Li2Mn(OH)6 in P31c by r2SCAN meta-GGA -> calculated band gap Eg 3.26 eV
GaMgSe2Br in P63mc by DD-r²SCANH with spin-orbit coupling -> calculated band gap Eg 2.50 eV
Ba2AsH in P4/nmm by r²SCAN+rVV10 -> calculated band gap Eg 0.95 eV
tetragonal CuMnAs by DFT (PBE) -> calculated band gap Eg 0.00 eV
HgTl2Te2 in I-42d by r²SCAN+rVV10 -> calculated band gap Eg 0.89 eV
MoAlO3 in R-3 by r²SCAN+U+rVV10 -> calculated band gap Eg 4.02 eV
Li2PdO3 in C2/m by QSGW -> calculated band gap Eg 4.15 eV; vs experiment: band gap = 2.29 eV (UV-vis diffuse reflectance)
Cr2KF6 in Cm by r²SCAN+U -> calculated band gap Eg 0.26 eV
La2Br2Cl in C2/m by HSE06 hybrid DFT -> calculated band gap Eg 0.71 eV
scheelite-type NH4ReO4 by r²SCAN+rVV10 -> calculated band gap Eg 4.60 eV
Hg2HfF6 in C2/m by HSE06 hybrid DFT -> calculated band gap Eg 4.15 eV
KSbF6 in R-3 by r2SCAN meta-GGA -> calculated band gap Eg 6.19 eV
FeF2 in C2/m by r²SCAN+U -> calculated band gap Eg 2.49 eV
BaSrGeO4 in Pnma, start: r²SCAN by GW (G0W0 from r²SCAN) -> calculated band gap Eg 6.68 eV
ThCo11 in I41/amd by r2SCAN meta-GGA -> calculated band gap Eg 0.00 eV
CdBa2Sb2 in Cmc21 by HSE06 hybrid DFT -> calculated band gap Eg 1.05 eV
ZrHfO2S2 in R-3m by HSE06 hybrid DFT -> calculated band gap Eg 1.78 eV
ZnCa2Sb2 in Ibam by DFT (PBE) -> calculated band gap Eg 0.00 eV
Au4TlI5 in Cmm2 by r²SCAN+rVV10 -> calculated band gap Eg 1.13 eV
Li2GeTeO6 in R3 by r2SCAN meta-GGA -> calculated band gap Eg 2.71 eV; vs experiment: band gap = 4.65 eV (powder, diffuse reflectance)
Cs2PSe5 in P-1 by DD-RSH-CAM with spin-orbit coupling -> calculated band gap Eg 3.09 eV
Rb2Ta2O3F6 in P-3m1 by HSE06 hybrid DFT -> calculated band gap Eg 5.55 eV
ZrThCl8 in I-4 by HSE06 hybrid DFT -> calculated band gap Eg 3.90 eV
CuGaBr4 in I-4 by HSE06 hybrid DFT -> calculated band gap Eg 3.38 eV